| formula | space group | theory | result | experiment |
|---|---|---|---|---|
| EuNi5InAs2 | P4/mmm | r2SCAN | density 8.54 g/cm³; energy above competing phases 21 meV/atom; cohesive energy 4.21 eV/atom; states at Fermi level 0.62 per eV per atom | - |
| PbO·2H2O | Cmc21 | r2SCAN+rVV10 | volume 11.4 Å³/atom | - |
| LuIr2Be2 | I4/mmm | r2SCAN | net magnetic moment 0.00 μB/atom | - |
| tetragonal La2CoO4 | I4/mmm | r2SCAN+U | volume 13.7 Å³/atom | La2CoO4 (Cmce): volume = 13.50 Å³/atom (diffraction) |
| Mn2RuPt | I4/mmm | PBE | formation energy -0.23 eV/atom | - |
| hexagonal HfRhGe | P-62m | r2SCAN | formation energy -0.93 eV/atom | - |
| orthorhombic iron(II) phosphite (FeHPO3) | Pnma | r2SCAN+U | volume 9.9 Å³/atom | - |
| CaIrO4 | P21/c | r2SCAN | formation energy -1.59 eV/atom | - |
| tetragonal Sc2PtHgSn2 | P-4m2 | HSE06 | calculated band gap 0.34 eV | - |
| triclinic VIBr2 | P-1 | r2SCAN+U+rVV10 | density 4.61 g/cm³; energy above competing phases 19 meV/atom | - |
| monoclinic N3S4Br | P2_1/m | an optimally tuned hybrid (PBE-based) | tuned share of exact exchange at short range 44.9 %; spread of the Wannier function that it's tuned on 2.28 Å² | - |
| trigonal GdTi2Ni3Sn3 | P3m1 | r2SCAN | largest atomic moment 7.05 μB; magnetisation 0.00 T; size of the spin polarisation at Fermi level 0.0 %; lead of parallel spins over the best other order -5 meV per magnetic atom | - |